First-principles data

formula, space group, case, functional, remark, result, observed
In2GaAs2Sb, Pmm2, -, DFT-HSE06, doubtful: the cell isn't fully relaxed, calculated widest band gap in the vicinity of the Fermi level 0.241 eV; calculated electronic gap between occupied and empty levels 0.241 eV, -
CuFeI₄, No. 5, "Mn_{Fe} defect, 1 out of 6", DD-PBE0, -, calculated widest band gap in the vicinity of the Fermi level 0.779 eV; calculated electronic gap between occupied and empty levels 0.360 eV; cell spin magnetic moment 1 μB; maximum atom-resolved spin moment 4.208 μB, -
Pu₂O₂S, No. 164, -, HSE12s, -, calculated widest band gap in the vicinity of the Fermi level 0.817 eV; calculated electronic gap between occupied and empty levels 0.817 eV; maximum atom-resolved spin moment 4.340 μB, -
X1-Lu₂SiO₅, -, "Ga_{Si} defect, 1 out of 4", DFT-PBEsol, -, calculated widest band gap in the vicinity of the Fermi level 4.146 eV; calculated electronic gap between occupied and empty levels 0.000 eV, undoped Lu2SiO5 (C2/c): optical gap = 6.6 eV (8 K)
Lu₂O₃, No. 167, "S_{O} defect, 1 out of 18", DD-RSH-CAM, -, calculated widest band gap in the vicinity of the Fermi level 6.078 eV; calculated electronic gap between occupied and empty levels 6.078 eV, undoped Lu2O3 (Ia-3): band gap = 5.5 eV (optical edge)
MgCd₄S₃Se₂, No. 8, "Hg_{Cd} defect (site 4 of 4), 1 out of 16", evGW@r²SCAN, -, calculated widest band gap in the vicinity of the Fermi level 2.206 eV; calculated electronic gap between occupied and empty levels 2.206 eV, -
CuTa₂O₆, No. 71, -, LC-ωPBE, doubtful, calculated widest band gap in the vicinity of the Fermi level 8.043 eV, CuTa2O6 (phase not stated): band gap = 2.4 eV (approximate)
K2PbCr2O8, R-3m, -, DFT-PBEsol, -, calculated widest band gap in the vicinity of the Fermi level 2.290 eV; calculated electronic gap between occupied and empty levels 2.290 eV, -
SbTe, No. 164, "Cr_{Sb} defect (site 3 of 3), 1 out of 18", r²SCAN50, -, calculated widest band gap in the vicinity of the Fermi level 1.232 eV; calculated electronic gap between occupied and empty levels 1.232 eV; cell spin magnetic moment 3 μB; maximum atom-resolved spin moment 4.066 μB, -
Mg₃Nb₆O₁₁, No. 164, "Y_{Mg} defect (6-fold site), 1 out of 6", DFT-HSE06, -, calculated widest band gap in the vicinity of the Fermi level 1.040 eV; calculated electronic gap between occupied and empty levels 0.000 eV, -
Cd3HgZn2Te6, P1, -, GW (G₀W₀@r²SCAN), -, calculated widest band gap in the vicinity of the Fermi level 1.231 eV; calculated electronic gap between occupied and empty levels 1.231 eV, -
GaPO₂S₂, No. 1, "Te_{S} defect (site 1 of 2), 1 out of 12", r²SCAN0, -, calculated widest band gap in the vicinity of the Fermi level 4.731 eV; calculated electronic gap between occupied and empty levels 4.731 eV, -
InN, -, -, HISS, -, calculated widest band gap in the vicinity of the Fermi level 1.355 eV; calculated electronic gap between occupied and empty levels 1.355 eV, "band gap = 0.7 eV (300 K, direct)"
K2NiF4-type Ca₂SiO₄, -, "Hf_{Ca} defect, 1 out of 10", RS-DDH, -, calculated widest band gap in the vicinity of the Fermi level 4.709 eV; calculated electronic gap between occupied and empty levels 2.479 eV, -
Sr2RuFeO6, C2/m, "neutral Sr vacancy, 40-atom cell", M08-SO, -, calculated widest band gap in the vicinity of the Fermi level 1.200 eV; calculated electronic gap between occupied and empty levels 0.000 eV; cell spin magnetic moment 30 μB; maximum atom-resolved spin moment 4.341 μB, -
MgZn₂S₃, No. 119, -, DFT-PBEsol, -, calculated widest band gap in the vicinity of the Fermi level 2.388 eV; calculated electronic gap between occupied and empty levels 2.388 eV, -